Calculated properties

zinc orthosilicate-III, biaxially strained by -1% in the (010) plane | DFT (r2SCAN) | computed E_gap: 3.38 eV; vs lab value: unstrained Zn2SiO4 (willemite, R-3): band gap 5.4 eV
NPTi2 (P63/mmc, #194) | DFT-PBEsol | V/N: 11.8 Å3/atom
AgGa2LiS4 (I-42m, #121) | vdW-DF2 | elastic stiffness c44: 23.33 GPa | highest zone-center phonon frequency of the computed cell: 361.7 cm^-1 | isotropic Poisson ratio (VRH): 0.307 | polycrystalline longitudinal elastic wave velocity vl: 4.598 km s⁻¹ | polycrystalline transverse sound velocity: 2.428 km s⁻¹ | elastic Debye temperature θD: 286.1 K
AlLu2Si2 (Immm, #71) | MACE-MPA-0 (machine-learned potential) | enthalpy of formation: -0.70 eV/atom
Zr2MoC (P-6m2) | SevenNet-0 (machine-learned potential) | bulk modulus K: 125 GPa
AsCsGaH (P3m1, #156) | DFT (r2SCAN) (remark: doubtful) | static dielectric constant: 11.0
AuIrO2 (P63/mmc), on the lattice of AuAlO2 | DFT (r2SCAN) (remark: doubtful: two programs disagree under PBEsol; without LO-TO splitting) | highest optical phonon frequency at Γ: 778 cm^-1
TiNbAl4 (F-43m) | TM | V/N: 15.6 Å3/atom
GaHfNiPd (F-43m, #216) | vdW-DF2 | V/N: 16.6 Å3/atom
PtS3Te3Zr2 (Cm, #8) | r2SCAN+rVV10+SOC (remark: doubtful: the gap is so narrow that the bands may be crossed or inverted) | computed E_gap: 0.13 eV
CuPd3 (I4/mmm) | PET-OMat-S (machine-learned potential) (remark: without LO-TO splitting) | highest optical phonon frequency at Γ: 216 cm^-1
ScPdAs (F-43m) | PET-OMat-S (machine-learned potential) | polycrystalline longitudinal elastic wave velocity vl: 4.822 km s⁻¹ | polycrystalline transverse sound velocity: 2.478 km s⁻¹ | elastic Debye temperature θD: 308.1 K
Ti3Zn (I4/mmm, #139) | DFT-PBEsol | average DOS within approximately ±0.2 eV of the Fermi level: 0.940 states/eV per atom | average Fermi velocity: 2.109 10⁵ m/s | orientationally averaged unscreened plasma frequency: 2.710 eV | intraband plasma energy for polarisation parallel to the basal plane: 2.775 eV | Drude ħω_p (c-axis component): 2.574 eV | directionally averaged resistivity–mean free path product: 17.32 10⁻¹⁶ Ω m²
barium yttrium oxide (Fd-3m, #227) | hybrid DFT (HSE06) | computed direct band gap: 5.262 eV | hole effective mass (harmonic mean over directions): 1.338 m_e | polycrystalline shear modulus in the Voigt-Reuss-Hill approximation: 36.97 GPa | Hill Young's modulus EH: 99.95 GPa | elastic stiffness c11: 142.7 GPa | elastic stiffness c12: 97.40 GPa; vs lab value: BaY2O4 (orthorhombic, Pnma): Young's modulus 108 GPa
HfInIrRu (F-43m, #216) | hybrid DFT (HSE06) (remark: doubtful: it includes the strain energy of another functional's geometry) | enthalpy of formation: -0.86 eV/atom
orthorhombic silicon(IV) sulfide | rev-vdW-DF2 (remark: doubtful: it relaxed to a cell whose proportions differ from the given one's by over 8%) | V/N: 24.1 Å3/atom; vs lab value: volume 24.65 Å³/atom (diffraction)
ZnBe4S2Se3 (Imm2) | DFT (r2SCAN) | V/N: 17.1 Å3/atom
AsCa2PS6 (R3, #146), +1% (0001) biaxial strain, out-of-plane dimension fixed | rVV10 | energy relative to the unstrained structure: 1.369 meV atom⁻¹ | mean in-plane stress σ∥ (positive = tensile): 0.888 GPa
IrO4Rb4 (C2/m, #12), in the unit cell of Cs4IrO4 | DFT-PBEsol | net magnetic moment μ: 0.33 μ_B/atom
trilithium antimonide (Pm-3n, #223) | PET-OMAD-S+D3(BJ) (machine-learned potential) | V/N: 15.9 Å3/atom; vs lab value: Li3Sb (Fm-3m): volume 17.75 Å³/atom (diffraction)
Mo2Ni9Ti (Fmmm, #69) | EAM (force field) (remark: without LO-TO splitting) | highest optical phonon frequency at Γ: 345 cm^-1
HfMoP4Ta2 (Pmm2, #25) | DFT (r2SCAN) | average DOS within approximately ±0.2 eV of the Fermi level: 0.207 states/eV per atom
AlCu2InO4 (P2/m, #10) | DFT-PBEsol (remark: doubtful) | mean clamped-ion dielectric constant: 5.496 | isotropically averaged refractive index n(λ → ∞): 2.344
Mo3W5 (Cmmm, #65) | DFT (r2SCAN) | V/N: 15.8 Å3/atom
Mo2GeN (P63/mmc) | HSE03+SOC | average DOS within approximately ±0.2 eV of the Fermi level: 0.870 states/eV per atom
Rb2KIrCl6 (I4/m) | PET-MAD-S 1.6 (machine-learned potential) (remark: doubtful: the cell is unstable against strain in DFT) | polycrystalline shear modulus in the Voigt-Reuss-Hill approximation: 5.32 GPa | Hill Young's modulus EH: 14.81 GPa | elastic stiffness c11: 34.55 GPa | elastic stiffness c12: 19.75 GPa | elastic stiffness c13: 12.64 GPa | elastic stiffness c33: 47.74 GPa
Ga4TiV2 (I4/mmm, #139) | DFT-PBEsol | enthalpy of formation: -0.37 eV/atom
LiNbSe3 (R3c, #161) | DFT-PBEsol | computed E_gap: 0.46 eV
RbKZn2As2 (P-3m1) | PET-OMAD-S (machine-learned potential) | polycrystalline shear modulus in the Voigt-Reuss-Hill approximation: 23.63 GPa | Hill Young's modulus EH: 57.99 GPa | elastic stiffness c11: 100.3 GPa | elastic stiffness c12: 28.53 GPa | elastic stiffness c13: 12.78 GPa | elastic stiffness c33: 42.94 GPa
nickel disulphide (Pnnm, #58) | DFT-PBEsol | enthalpy of formation: -0.37 eV/atom; vs lab value: NiS2 (Pa-3): formation enthalpy -0.454 eV/atom (298 K)
C2CuK (P42/mmc, #131) | DFT-PBEsol | V/N: 22.2 Å3/atom; vs lab value: volume 22.92 Å³/atom (diffraction)
beta-vanadia, +2.4% [100] uniaxial strain | r2SCAN+D3(BJ) (remark: doubtful) | shortest O–neighbor distance in the first coordination shell: 1.560 Å